DFT results

compound  symmetry  system  theory  remark  result  experiment
Hf-Zr-Pt compound Hf3Zr2Pt3  P6_3/mcm  -  r²SCAN  -  EFG tensor eigenvalue Vzz for Hf -16.9 ×10²¹ V/m²; EFG asymmetry parameter η at the Hf site 0.00; highest NQR transition frequency for Hf 295 MHz  -
vertical BiTeI/HfNCl heterostructure of monolayers  -  -  HSE06 with a spin-orbit shift  -  calculated Eg(bottom layer) 3.373 eV; calculated Eg(top layer) 0.974 eV  -
Ni-Rh-Pt compound Ni3Rh2Pt4  C2/m  -  r2SCAN with spin–orbit coupling  -  orbital moment μL of Rh for b-axis magnetisation 0.053 μB; μ_orb of Rh (spins ∥ [1 0 −0.07]) 0.047 μB  -
clathrate-I elemental silicon  -  -  r²SCAN  -  electron polaron effective mass 0.82 m₀; polaron mass for holes 0.73 m₀  -
Ti-Cr-Pd compound Ti2CrPd9  P4/mmm  -  r2SCAN with spin–orbit coupling  -  orbital moment per Cr atom (M ∥ c) -0.016 μB; Cr orbital moment for magnetization along the a axis -0.006 μB  -
γ-In2Se3  P61  -  HSE06 with spin–orbit coupling  -  carrier concentration n = p in the undoped material at 900 K 3.7e+14 cm^-3  -
Mg-Ni-Ir compound Mg8Ni2Ir  C2/m  193Ir Mössbauer effect  r²SCAN  -  Mössbauer quadrupole splitting of iridium -1.30 mm/s; EFG tensor eigenvalue Vzz for Ir -8.17 ×10²¹ V/m²; EFG asymmetry parameter η at the Ir site 0.47  -
antimonselite (antimony(III) selenide)  -  -  revTPSS  -  volume per atom 27.6 Å3/atom  volume 27.09 Å³/atom (diffraction)
Ba6IrSe2I3  C2/m  -  r2SCAN+rVV10  -  net magnetization 0.00 μB per atom  -
Sc-Co-Al compound ScCo4Al3  P4/mmm  -  r²SCAN  The state that began with all its spins parallel has moments of quite other sizes, and lies 25 meV per spin above this order in r2SCAN, which is far less than in the model. So its spins don't follow the model, and none of these values can be relied on  antiferromagnetic ordering temperature 194 K; magnetic ordering temperature in the mean-field approximation 274 K; Curie–Weiss θ -405 K; magnon bandwidth W 546 meV; highest magnon speed 250 km/s  -
33R-SiC  R3m  -  r²SCAN  signs depend on the cell's orientation  ionic contribution to the clamped EO tensor element r13 -0.26 pm/V; ionic contribution to the clamped EO tensor element r33 0.68 pm/V; ionic contribution to the clamped EO tensor element r22 0.03 pm/V  -
PrCu3Fe4O12  Im-3  at 600 K  r2SCAN+U  -  phonon frequency below which 50% of the heat is carried for a grain size of 100 nm 84 1/cm; phonon frequency below which 90% of the heat is carried for a grain size of 100 nm 250 1/cm  -